DFT results

When NbWMo2 (Pm) ((001) in-plane biaxial strain of +2%) is calculated with PBEsol, the lattice parameter a is 5.586 angstrom, the unit cell dimension b is 4.570 angstrom, the lattice parameter c is 5.405 angstrom, the density is 11.98 g/cc, the mean nearest-neighbour (NN) spacing is 2.693 angstrom and the shortest center-to-vertex distance in the Mo coordination polyhedron is 2.692 angstrom.
We ran PBEsol on Si2GeSn (Cm) (under uniaxial strain of -0.5% in the [100] direction) and found that its V/N is 24 A^3/atom.
When Rb2CdSe2O6 (R-3m) is calculated with MACE-MPA-0 (machine-learned potential), the E_f is -1.4 eV atom⁻¹.
When Sn2S3Se (Imm2) (+2.4% uniaxial strain along [100]) is calculated with LDA, the average electron effective mass is 0.39 m0.
We ran PBE on lead chloride (PbCl2) (Fm-3m) and found that its V/N is 29 A^3/atom. Experiment gives PbCl2 (Pnma) a volume of 25.91 Å³/atom (diffraction).
We ran MACE-MPA-0 (machine-learned potential) on BaAl2RuO6 (P2_1/m) and found that its compression modulus is 49 GPa.
We ran HSE06 on AlB3N4 (Pmm2) and found that its calculated band-gap energy is 4.0 eV.
We ran SevenNet-l3i5 (machine-learned potential) on Pb2TiCrO6 (P4/mmm) and found that its Hill-averaged shear modulus GH is 67.67 GPa, its polycrystalline Young's modulus (Hill) is 177.1 GPa, its single-crystal elastic constant C11 is 241.6 GPa, its single-crystal elastic constant C12 is 129.3 GPa, its single-crystal elastic constant C13 is 116.4 GPa and its single-crystal elastic constant C33 is 194.9 GPa.
We ran PBEsol on CoCuAl2 (P4/mmm) and found that its single-crystal elastic constant C13 is 135.2 GPa, its single-crystal elastic constant C33 is 184.2 GPa, its single-crystal elastic constant C44 is 124.0 GPa, its Poisson's ratio (Hill) is 0.288, its vL (polycrystal) is 6.572 km/s and its shear sound speed (polycrystalline) is 3.587 km/s.
When ZrHfS4 (R-3m) (on the lattice of ZrTiS4) is calculated with PBEsol, the density of states within about 0.2 eV of the Fermi energy is 0.268 states/eV per atom.
We ran PBEsol on hexagonal WO3 (P6/mmm) (+3% uniaxial strain along [1-100], other dimensions held) and found that its mean nearest-neighbour (NN) spacing is 1.916 angstrom, its shortest center-to-vertex distance in the O coordination polyhedron is 1.904 angstrom and its first-shell O bond distance (max.) is 1.942 angstrom.
We ran HSEsol on 10H-zinc sulfide (P6_3mc) and found that its calculated lowest direct band-gap energy E_dir is 3.107 eV. In experiments on ZnS (sphalerite, F-43m), the band gap is 3.6 eV.